Simulation summary

We ran HSE on a (100)-cut slab of CuIr (parent-cubic {111} orientation, with a thickness of about 11 Å) and found that its electronic DOS in a window of about ±0.2 eV centered on the Fermi energy is 0.816 states/eV per atom. When the (10-10) facet of BiMg5 [No. 189] (9.6 Å slab) is calculated with rMS-RPBEl (remark: doubtful), the electronic DOS in a window of about ±0.2 eV centered on the Fermi energy is 0.585 states/eV per atom. We ran r²SCAN on a (100)-cut slab of Hg5Mn2 (film thickness ~10 Å) and found that its electronic DOS in a window of about ±0.2 eV centered on the Fermi energy is 0.409 states/eV per atom, its near-EF spin polarization is -21.88 % and its highest spin moment of any atom is 4.127 μB. We ran MGGAC on the (11-20) facet of Al7Ag2 [No. 162] (10.2 Å slab) and found that its electronic DOS in a window of about ±0.2 eV centered on the Fermi energy is 0.285 states/eV per atom. We ran MS-B86bl on CuTbSb2 [No. 129] and found that its electronic DOS in a window of about ±0.2 eV centered on the Fermi energy is 1.260 states/eV per atom, its near-EF spin polarization is -76.65 % and its highest spin moment of any atom is 5.689 μB. Experiment gives it an ordered moment of 7.8 μB (for Tb, at 1.4 K, by neutron diffraction, on a powder). We ran r²SCAN on the (11-20) facet of Sn2Ni3Zr2 [No. 160] (6.5 Å slab) and found that its electronic DOS in a window of about ±0.2 eV centered on the Fermi energy is 0.853 states/eV per atom. We ran HSE on the (110) surface of Pt4AuCu [P4/mmm] (3.9 Å film) and found that its electronic DOS in a window of about ±0.2 eV centered on the Fermi energy is 0.640 states/eV per atom. When the (001) surface of MnP-type NiSi [Pnma] (13.8 Å film) is calculated with DFT-LDA, the electronic DOS in a window of about ±0.2 eV centered on the Fermi energy is 0.399 states/eV per atom. We ran WC on the (100) surface of Lu2Cu2In [P4/mbm] (10.9 Å film) and found that its electronic DOS in a window of about ±0.2 eV centered on the Fermi energy is 0.773 states/eV per atom. We ran HSE on the (0 1 0) facet of CuRh5 [No. 12] (7.5 Å slab) and found that its electronic DOS in a window of about ±0.2 eV centered on the Fermi energy is 0.996 states/eV per atom. When the (0 1 0) facet of Rh2Cr [No. 63] (6.8 Å slab) is calculated with GGA-PBEsol, the electronic DOS in a window of about ±0.2 eV centered on the Fermi energy is 1.624 states/eV per atom. When the (0 0 1) facet of In3Au [No. 59] (18.1 Å slab) is calculated with r²SCAN (remark: doubtful), the electronic DOS in a window of about ±0.2 eV centered on the Fermi energy is 0.358 states/eV per atom.